Calculated properties

Zn5SSe2Te2 (R3m, No. 160); Stillinger-Weber (force field); bulk modulus B0 87 GPa
Mo3Ru3P2 (Pm), at 4 GPa; DFT (LDA); volume 13.6 Å³/atom
NiPtFe6 (P4/mmm, No. 123), +2% biaxial strain parallel to (001); WC; net magnetic moment μ 2.11 μB/atom
ReMo2S6 (P3m1, No. 156), at a pressure of 1.5 GPa; PBE+D3(BJ); density of states within about 0.2 eV of the Fermi energy 0.425 states/eV per atom; spin polarisation near the Fermi level 11.10 %
CdMn2Te3 (P3m1); MACE-MPA-0 (machine-learned potential); lowest optical phonon frequency at Γ (imaginary shown as negative) 20.30 1/cm
Ba2LaAg3O6 (P4/mmm); SevenNet-l3i5 (machine-learned potential); lowest optical phonon frequency at Γ (imaginary shown as negative) -100.7 1/cm
ordered Ge0.5Si0.5C (P-6m2, No. 187); DFT (LDA); volume 14.4 Å³/atom
Mg2GeZnO4 (P4mm, No. 99), cell parameters taken from Mg2CdZnO4; SevenNet-l3i5 (machine-learned potential) (remark: without LO-TO splitting); maximum zone-center phonon frequency (no LO-TO splitting) 566 1/cm
rutile RuO2, at a pressure of 3 GPa; GFN1-xTB (tight binding); volume 10.4 Å³/atom [experiment: RuO2 (P42/mnm) at ambient pressure: volume 10.46 Å³/atom (diffraction)]
LuAg2In (Fm-3m); vdW-DF-C09 (remark: doubtful: it includes the strain energy of another functional's geometry); E_form -0.33 eV per atom
ordered Cd0.5Zn0.5O (Pmc2_1, No. 26), ε = +3% along [001], all other strain components zero; DFT-PBE; strain energy Es 5.998 meV atom⁻¹; uniaxial stress (+ tensile, − compressive) 4.659 GPa
InB3P4 (P-43m, No. 215); DFT (LDA); lowest optical phonon frequency at Γ (imaginary shown as negative) 132.1 1/cm
Al2NP (P3m1, No. 156); PET-MAD-S 1.6+D3(BJ) (machine-learned potential) (remark: without LO-TO splitting); maximum zone-center phonon frequency (no LO-TO splitting) 772 1/cm
Al3PAsSb (Cm, No. 8), +3% biaxial strain parallel to (001); DFT-PBEsol; lattice parameter along the a axis 13.93 angstrom; lattice parameter b 4.202 angstrom; unit cell dimension c 5.627 angstrom; volumetric mass density 3.448 g/cm^3; mean distance to the closest neighbouring atom 2.461 angstrom; shortest As–X distance (X in the first shell) 2.470 angstrom
Ti2CaSr2O7 (I4mm, No. 107), +2.25% equibiaxial strain in (100), other strain components zero; revPBE; CBM effective mass 0.64 m_e
TiZrBa2O6 (P4/mmm, No. 123), +2% equibiaxial strain in (110), other strain components zero; DFT-PBE (remark: doubtful); strain energy Es 11.87 meV atom⁻¹